| Formula | Space group | System | experiment | Theory | Remark | Result |
|---|---|---|---|---|---|---|
| CuMgVO<sub>4</sub> | Cmcm | - | - | DFT-r2SCAN | - | cell volume per atom 11.0 Å3/atom |
| LuNiZnIn<sub>4</sub> | P4/mmm | - | - | DFT-PBEsol | - | cell volume per atom 20.0 Å3/atom |
| CsSiPTe | Cc | - | - | r2SCAN+rVV10 | - | orientation-averaged dn/dp 87.29 10⁻³ per GPa; maximum acousto-optic figure of merit M<sub>2</sub> for longitudinal waves 351.11 10⁻¹⁵ s³/kg; largest Brillouin scattering figure of merit n⁷p²/ρv 2600.1 10⁻⁹ m² s/kg |
| EuSn<sub>2</sub>Cl<sub>6</sub> | P-62m | - | - | r2SCAN+rVV10 | the magnetic order is undecided | magnetic moment per atom 0.77 μB per atom |
| Na<sub>2</sub>ZnSiS<sub>4</sub> | I-4 | - | - | r2SCAN, of the electrons alone, at long wavelengths | - | refractive index n 2.025; n<sub>max</sub> − n<sub>min</sub> 0.005 |
| LiSbO3 | R3c | - | - | a calculation of effective masses (r2SCAN on HSE06's structure, without spin-orbit coupling) | - | m<sub>h</sub>* along the lightest direction 2.49 m₀; hole effective mass in the heaviest direction 3.15 m₀; energy separation between the highest and second-highest valence bands at the VBM k-point 0.17 eV; closest approach in energy of the next band to the lowest conduction band in the vicinity of the CBM 4.78 eV; minimum splitting between the top two valence bands near the VBM 0.00 eV |
| HfRh2Zn | Fm-3m | - | - | DFT-r2SCAN | - | cell volume per atom 15.1 Å3/atom |
| SiB<sub>4</sub>S<sub>4</sub> | I-4 | - | - | r2SCAN+rVV10 | - | magnetic moment per atom 0.00 μB per atom |
| Cs3P11 | R32 | - | - | DFT-r2SCAN | - | magnetic moment per atom 0.00 μB per atom |
| SnO | P2<sub>1</sub>/c | - | - | DFT-r2SCAN | - | electron effective mass m* 0.61 m₀ |
| LaAlSiH | P3m1 | - | - | DFT-PBEsol | - | ρ<sub>el</sub>-ph (T = 300 K, lowest-resistivity direction) 24.51 μΩ-cm; ratio of the resistivity along the least conductive direction to that along the most conductive 1.12; ρ<sub>ph</sub>(77 K) from Ziman's resistivity formula 4.04 μΩ-cm; phonon-limited TCR at 300 K 0.388 % per K; Drude scattering time τ at 300 K 8.3 fs; plasma frequency (PBEsol) 4.72 eV |
| Li<sub>2</sub>HgSnSe<sub>4</sub> | I-42m | - | Li2HgSnSe4 (Pmn21): band gap 1.93 eV (single crystal) | DFT-HSE06 | - | computed E<sub>g</sub>^dir 1.78 eV |
| MgZn2-type ZrRu<sub>2</sub> | - | - | - | DFT-r2SCAN | - | crystal density 9.93 g/cm³; E<sub>compound</sub> − E<sub>competing</sub> phases 80 meV atom⁻¹; cohesive energy 6.49 eV/atom; total DOS at the Fermi energy 0.96 per eV per atom |
| BaSiO<sub>3</sub> | Cmc2<sub>1</sub> | - | - | r2SCAN+rVV10 | - | computed E<sub>g</sub>^dir 4.81 eV |
| Mg<sub>2</sub>OsH<sub>6</sub> | R-3 | - | - | r2SCANh | - | formation energy per atom -0.43 eV/atom |
| NaLuF<sub>4</sub> | P2<sub>1</sub>/c | - | - | DFT-r2SCAN | - | cell volume per atom 15.1 Å3/atom |
| Ca<sub>2</sub>CdAs<sub>2</sub> | Cmc2<sub>1</sub> | - | band gap 1.0 eV (UV/vis absorption) | DFT-HSE06 | - | computed E<sub>g</sub>^dir 1.55 eV; crystal density 4.43 g/cm³; E<sub>compound</sub> − E<sub>competing</sub> phases -48 meV atom⁻¹ |
| Sn<sub>2</sub>(BF<sub>4</sub>)IF<sub>2</sub> | P1 | - | - | the Bethe-Salpeter equation (on r2SCAN's bands) | - | Bethe-Salpeter binding energy E<sub>b</sub> of the first singlet exciton 1.065 eV; E(first bright exciton) − E(S<sub>1</sub>) 0.000 meV; total oscillator strength of the lowest bright exciton 7.68 per nm³; lowest bright exciton oscillator strength for optimally polarised light 23.0 per nm³; singlet–triplet energy gap ΔE<sub>ST</sub> 462.9 meV |
| ThCoH<sub>6</sub> | R-3m | - | - | DFT-r2SCAN | - | crystal density 7.89 g/cm³; E<sub>compound</sub> − E<sub>competing</sub> phases -51 meV atom⁻¹; cohesive energy 3.49 eV/atom; total DOS at the Fermi energy 0.10 per eV per atom |
| Ca<sub>2</sub>TiGeO<sub>6</sub> | P2<sub>1</sub>/m | - | - | DFT-r2SCAN | - | static ε<sub>r</sub> 40.1 |
| K2BeF4 | Pnma | - | - | r2SCAN, of the electrons alone, at long wavelengths | - | n<sub>max</sub> − n<sub>min</sub> 0.007; refractive index n 1.395 |
| MnFe<sub>2</sub>As | P4/mmm | - | - | DFT-r2SCAN | - | magnetic moment per atom 2.19 μB per atom |
| NaLiTe | P4/nmm | - | - | DFT-HSE06 | - | computed E<sub>g</sub>^dir 3.20 eV |
| Th<sub>2</sub>ReTc<sub>2</sub>Al | Cmcm | - | - | DFT-r2SCAN | - | cell volume per atom 19.6 Å3/atom |
| Cs<sub>4</sub>ZnGe<sub>3</sub>Cl<sub>12</sub> | R3m | - | - | DFT-r2SCAN | - | high-frequency dielectric constant ε<sub>∞</sub> 3.79 |
| 3R-CuScO<sub>2</sub> | - | temperature: 300 | - | DFT-r2SCAN | - | mean κ<sub>lat</sub> at 300 K with no phonon–isotope scattering (r2SCAN phonon BTE) 23.49 W/(m·K); τ<sub>4ph</sub>⁻¹/τ<sub>tot</sub>⁻¹ for heat-carrying modes (r2SCAN-BTE, T = 300 K) 17 %; MFP below which phonons contribute 50% of κ<sub>lat</sub> at 300 K (r²SCAN, BTE) 85.7 nm |
| PbBrCl<sub>3</sub> | P2<sub>1</sub>/m | - | - | r2SCAN+rVV10 | - | magnetic moment per atom 0.00 μB per atom |
| Cs<sub>3</sub>BN<sub>2</sub> | Immm | - | - | r2SCAN+rVV10 | - | magnetic moment per atom 0.00 μB per atom |
| Co3Ge2Si | P6/mmm | - | - | r2SCAN+rVV10 | - | Drude plasma energy (maximum over directions) 8.42 eV; plasma frequency ratio (largest/intermediate) 3.8 |
| LaSnSbO6 | No. 149 | - | - | a calculation of effective masses (r2SCAN on HSE06's structure, without spin-orbit coupling) | - | ⟨m<sub>h</sub>*⟩ 4.27 m₀; electron effective mass for density of states calculations 0.47 m₀; m*<sub>e</sub> along the lightest axis 0.44 m₀; effective electron mass m<sub>n</sub>* in the direction of largest mass 0.55 m₀; interband spacing to the next-higher band at the electron band edge 1.49 eV; hole DOS mass 14.11 m₀ |
| Pd<sub>2</sub>Zn | I4/mmm | - | - | DFT-PBEsol | - | cell volume per atom 14.0 Å3/atom |
| SrIn<sub>3</sub> | P6<sub>3</sub>/mmc | compare: mixture | - | RPBE against the same mixture | - | RPBE reaction energy for formation from the competing phases 11 meV atom⁻¹ |